Calculated properties

Formula & Symmetry & System & measured & Theory & Remark & Result \\
\hline
Mg5Ag6In & Immm & - & - & DFT (r2SCAN) & - & unit-cell edge length a 4.630 Å; cell parameter along the b axis 6.790 Å; cell length c 13.92 Å; volumetric mass density 6.703 g/cc; mean distance to the closest neighbouring atom 2.840 Å \\
FeCs2H4 & I4/mmm & - & - & OFR2 & - & magnetic moment 0.29 Bohr magnetons per atom \\
CrFeSr2Se6 & Fm-3m & under 4 GPa pressure & - & LAK & - & magnetic moment 0.74 Bohr magnetons per atom \\
NiPt2Co3 & P3m1 & - & - & DFT (PBEsol) & - & atomic volume 12.3 Å3/atom \\
C5H3Cl2HgI2As & C2/c & - & - & rVV10 & - & electron effective mass m* 0.92 m_e \\
In3Cs2I2Br3 & C2/m & - & - & LAK & - & computed minimum vertical band gap 2.321 eV \\
SiBi4Se7 & P-3m1 & -1.5% biaxial strain in the (0001) plane & - & SCAN0 & - & computed minimum vertical band gap 1.536 eV \\
LuAgS2 & R-3m & - & - & DFT (r2SCAN) & doubtful & electron effective mass m* 0.97 m_e \\
BiMnLi & P4/nmm & keeping the LiMnSb lattice & - & DFT (PBEsol) & - & mean distance to the closest neighbouring atom 2.725 Å; mean Bi-site bond distance (CN = 8) 2.729 Å \\
MnTe2 & R-3m & -1.6% biaxial strain in the (0001) plane & unstrained MnTe2 (cubic, Pa-3): ordered moment 5 μB (for Mn, 4.2 K) & rev-vdW-DF2 & - & N(E) within ~0.2 eV of E_F 0.708 states/eV per atom; spin polarisation in the vicinity of the Fermi level -21.90 %; largest local magnetic moment (spin contribution) 2.818 μ_B; energy difference ΔE with respect to the unstrained lattice 2.371 meV atom⁻¹; mean in-plane stress σ_∥ (positive = tensile) -0.859 GPa \\
La8IrRuZn6 & Cmmm & at 3 GPa & - & DFT (r2SCAN) & - & atomic volume 24.2 Å3/atom \\
2H-SnS2 & P-3m1 & - & - & DFT-LDA & - & atomic volume 21.4 Å3/atom \\
Pt5Pd4Fe4 & I4/m & - & - & EAM (force field) & - & G_VRH 67.26 GPa; aggregate Young's modulus Y (VRH) 184.3 GPa; elastic stiffness c11 291.1 GPa; elastic stiffness c12 200.7 GPa; elastic stiffness c13 210.9 GPa; elastic stiffness c33 300.7 GPa \\
Ir2TiWO8 & Cmm2 & +1% (100) biaxial strain & - & DFT (r2SCAN) & doubtful & energy difference ΔE with respect to the unstrained lattice 3.518 meV atom⁻¹ \\
Ni4Pt4Fe & I4/mmm & ε_[100] = -2.4%, uniaxial & - & EAM (force field) & - & atomic volume 12.3 Å3/atom \\
CdS & R3m & under 3 GPa pressure & CdS (wurtzite, P63mc) at ambient pressure: hole mass 0.8 m_e & r2SCAN+SOC & - & hole conductivity effective mass (directional harmonic mean) 0.415 m_e \\
Pb2SeS & P4/mmm & +4.5% [001]/[110] shear strain & - & DFT (r2SCAN) & - & energy difference ΔE with respect to the unstrained lattice 3.385 meV atom⁻¹; σ_shear 0.859 GPa \\
InNaAs & P-1 & - & - & optB88-vdW & doubtful: it includes the strain energy of another functional's geometry & formation enthalpy -0.35 eV per atom \\
AuCuSr4As2 & P4/mmm & - & - & DFT (PBEsol) & - & atomic volume 26.2 Å3/atom \\
rhombohedral Al4C3 & - & +2.4% [1-100]/[11-20] shear strain & - & mBJ & - & computed minimum vertical band gap 2.660 eV \\
PbIn2F4 & I4/mmm & - & - & G0W0+BSE & - & reflectivity at 589 nm 21.60 %; index of refraction at 589 nm 2.737 \\
C5H4F2OS2 & C2/c & +1% biaxial strain in the (100) plane & - & r2SCAN+D3(BJ) & - & atomic volume 13.0 Å3/atom \\
Ru7Si2O12 & C2/c & keeping the Fe7Si2O12 lattice & - & HISS & - & magnetic moment 0.19 Bohr magnetons per atom \\
NbC & P-6m2 & - & - & DFT (r2SCAN) & - & N(E) within ~0.2 eV of E_F 0.793 states/eV per atom; avg. Fermi velocity v_F 3.690 10⁵ m/s \\
TaBa2O4 & I4/mmm & ε_[001] = +1.6%, uniaxial & - & HSE12s & - & N(E) within ~0.2 eV of E_F 0.255 states/eV per atom; energy difference ΔE with respect to the unstrained lattice 2.139 meV atom⁻¹; uniaxial stress (+ tensile, − compressive) 2.721 GPa \\
Al2GeTe & I-42d & under 4 GPa pressure & - & evGW0@PBEsol & - & computed minimum vertical band gap 1.477 eV \\
Hg2Cu4SiGeS4Se4 & P1 & under 2 GPa pressure & - & hybrid DFT (HSE06) & - & maximum distance from Ge to its first-shell neighbors 2.356 Å; volume change -2.811 % \\
CIN & Pmmn & - & - & HSE06+D3 & - & unit-cell edge length a 4.516 Å; cell parameter along the b axis 6.548 Å; cell length c 5.876 Å; volumetric mass density 2.922 g/cc; mean distance to the closest neighbouring atom 1.438 Å \\
URbO3Cl & P2_1/m & ε_[100] = +2%, uniaxial & - & DFT (r2SCAN) & - & lowest zone-center optical phonon frequency (negative if imaginary) 38.89 cm^-1; orientationally averaged electronic relative permittivity ε_r,∞ 3.299; n_∞ (orientational average) 1.816 \\
GaIn5P6 & P3m1 & -2% (0001) biaxial strain & - & GFN1-xTB (tight binding) & - & energy difference ΔE with respect to the unstrained lattice 8.559 meV atom⁻¹; mean in-plane stress σ_∥ (positive = tensile) -2.681 GPa \\
L12 GaFe3 & Pm-3m & - & GaFe3 (Fm-3m): ordered moment 1.7 μB (for Fe) & r2SCAN+rVV10 & - & N(E) within ~0.2 eV of E_F 0.389 states/eV per atom; avg. Fermi velocity v_F 3.528 10⁵ m/s; spin polarisation in the vicinity of the Fermi level -47.02 %; largest local magnetic moment (spin contribution) 2.537 μ_B \\
Mg2Ge2SbPAs2 & P1 & - & - & DFT (r2SCAN) & - & electron effective mass m* 0.14 m_e \\